DFT results

- V2O3(SO4)2 (space group P21/c): r²SCAN with spin–orbit coupling valence-band spin splitting 0.00 meV, valence-band spin-splitting coefficient α 0.00 eV Å, SOC-induced conduction-band spin splitting 0.00 meV, coefficient α of the linear-in-k spin splitting in the conduction band 0.00 eV Å
- AgGaSnSe4 (space group I-4): r²SCAN+rVV10 Bader volume averaged over Ag sites 23.2 Å^3, Bader volume averaged over Ga sites 14.7 Å^3, Bader volume averaged over Sn sites 21.4 Å^3, Bader volume averaged over Se sites 31.9 Å^3
- La₂NiSn₃ (space group Cm): r²SCAN plasma frequency 1.67 eV, RMS Fermi velocity 2.65 ×10⁵ m/s, figure of merit ρ0λ 50.3 ×10⁻¹⁶ Ω m², smallest intraband plasma frequency 1.42 eV, maximum plasma energy ħω_p 1.94 eV, product of resistivity and electron mean free path along the most favourable axis 39.7 ×10⁻¹⁶ Ω m²
- Li₃IrH₆ (space group Pnma), Mössbauer hyperfine parameters of 193Ir: r²SCAN Ir Mössbauer shift δ (w.r.t. Ir metal) 0.35 mm/s
- ScPdCuGa (space group F4̄3m): r²SCAN Im ε_inter at ħω = 3 eV 7.6, Im ε_inter at ħω = 5 eV 9.3
- OsHBrCl₆ (space group P1): r²SCAN+rVV10 nearest-neighbour H–Cl distance 1.46 Å, nearest-neighbour Os–Cl distance 2.26 Å, nearest-neighbour Br–Cl distance 2.38 Å
- delta′-SrSiO₃ (space group P2₁/c): r²SCAN Si 3p orbital occupancy per atom 0.9, band center ε_3p − E_VBM of occupied Si states -4.00 eV, O 2p orbital occupancy per atom 5.2, band center ε_2p − E_VBM of occupied O states -2.17 eV
- YPTeSe₃ (space group P1̄): r²SCAN with spin–orbit coupling Eg (r2SCAN+SOC) 0.77 eV
- PdPt₂Zn (space group P4/mmm): r²SCAN avg. Bader charge (Pd) -0.02 e, avg. Bader charge (Pt) -0.37 e, avg. Bader charge (Zn) 0.75 e
- Ag₃Au₂Sn (space group Fddd): r²SCAN bulk resistivity times mean free path along the axis where the product is largest 15.4 ×10⁻¹⁶ Ω m²
- Y8CuAg2 (space group C2/m): r²SCAN elastic stiffness C46 2.9 GPa
- C₁₀H₈N₆ (space group P2₁): r²SCAN+rVV10 volume per atom 9.3 Å3/atom; vs measured: volume = 9.85 Å³/atom (296 K, diffraction)
- Na₃La₂PuS₆ (space group C2/m): r²SCAN+rVV10 avg. Bader charge (Na) 0.86 e, avg. Bader charge (La) 1.90 e, avg. Bader charge (Pu) 1.83 e, avg. Bader charge (S) -1.37 e
- Pb₂ScPaO₆ (space group C2/m): r²SCAN shifted to the HSE06 gap with spin–orbit coupling computed absorption onset energy minus bandgap 0.25 eV, direct absorption onset at α = 10 μm⁻¹ 3.94 eV, optical absorption coefficient for vertical transitions at a wavelength of 589 nm 0.00 per μm, ideal solar cell efficiency η (thickness L = 0.5 μm, direct absorption) 5.9 %
- Pd5Pt2Cu (space group I4/mmm): r²SCAN EFG tensor eigenvalue Vzz for Cu 0.81 ×10²¹ V/m², electric field gradient asymmetry η at the copper nucleus 0.00, Cu quadrupolar coupling magnitude 4.29 MHz, Cu NQR frequency ν_NQR (highest line) 2.15 MHz
- MgBeH₄ (space group I4₁/amd): r²SCAN with spin–orbit coupling valence-band spin splitting 0.00 meV, valence-band spin-splitting coefficient α 0.00 eV Å, SOC-induced conduction-band spin splitting 0.00 meV, coefficient α of the linear-in-k spin splitting in the conduction band 0.00 eV Å
- AsSeI (space group P21/c): r²SCAN+rVV10 band center ε_5p − E_VBM of occupied I states -1.84 eV
- Sc₅Bi₄Se (space group I4/mmm): r²SCAN+rVV10 shear elastic modulus 39.7 GPa, Young's modulus E 99.9 GPa, Poisson's ratio ν 0.26, D_calc 7.42 g/cm³, bulk modulus −V(∂P/∂V) 68.6 GPa, universal anisotropy index (5G_V/GR + KV/KR − 6) 0.99
- YRh₂B₂C (space group I4/mmm): r²SCAN elastic stiffness C11 292 GPa, elastic stiffness C12 179 GPa, elastic stiffness C13 169 GPa, elastic stiffness C33 309 GPa, elastic stiffness C44 28.4 GPa, elastic stiffness C66 149 GPa
- Rb₃NaAg₂Bi₂ (space group Pm): r²SCAN shifted to the HSE06 gap with spin–orbit coupling refractive index n (λ → ∞) 3.00, high-frequency dielectric constant 8.99, RI at 589 nm 3.67, long-wavelength Δn 0.573, refractive-index anisotropy at 589 nm 1.315, direct absorption onset at α = 1 μm⁻¹ 1.19 eV
- FeSn2 (space group Fm-3m): r²SCAN magnetic moment per atom 0.00 μB per atom
- Y₅RhIn₂ (space group Pbam): r²SCAN Bader volume averaged over Y sites 19.1 Å^3, Bader volume averaged over Rh sites 39.1 Å^3, Bader volume averaged over In sites 41.8 Å^3
- Al₂O₃ (space group P2/c): HSE computed band-gap energy 6.30 eV; vs measured: Al2O3 (phase not stated): band gap = 9.0 eV (bulk)
- NbRhZn2 (space group F-43m): r²SCAN N(EF) 0.067 per eV per atom
- Ca₁₂AgZn₆ (space group Im3̄): r²SCAN ΔEf -0.15 eV per atom
- C10H16F6N10O2Si (space group P-1): r²SCAN+rVV10 shifted to the HSE06 gap refractive index n (λ → ∞) 1.70, high-frequency dielectric constant 2.90, RI at 589 nm 1.75, long-wavelength Δn 0.428, refractive-index anisotropy at 589 nm 0.485, Abbe number (νd) 22
- K₂CdSi (space group Cmcm): r²SCAN with spin–orbit coupling valence-band spin splitting 0.00 meV, valence-band spin-splitting coefficient α 0.00 eV Å, SOC-induced conduction-band spin splitting 0.00 meV, coefficient α of the linear-in-k spin splitting in the conduction band 0.00 eV Å
- SrAlGe (space group P6₃/mmc): r²SCAN bulk resistivity times mean free path along the axis where the product is largest 25.2 ×10⁻¹⁶ Ω m²
- NiB₄O₇ (space group Cmcm): HSE computed min. direct gap 4.97 eV
- Ba(O₂)₂ (space group C2): r²SCAN conduction-band effective mass along b 10 m_0, effective electron mass at 7° to the c direction 26 m_0
- Ca3Zn2Sn3 (space group Cmcm): r²SCAN Bader volume averaged over Ca sites 15.7 Å^3, Bader volume averaged over Zn sites 22.0 Å^3, Bader volume averaged over Sn sites 37.6 Å^3
- La₂Ag₂Ti₃O₁₀ (space group I4/mmm): r²SCAN shifted to the HSE06 gap refractive index n (λ → ∞) 2.24, high-frequency dielectric constant 5.01, RI at 589 nm 2.31, long-wavelength Δn 0.070, refractive-index anisotropy at 589 nm 0.074, Abbe number (νd) 25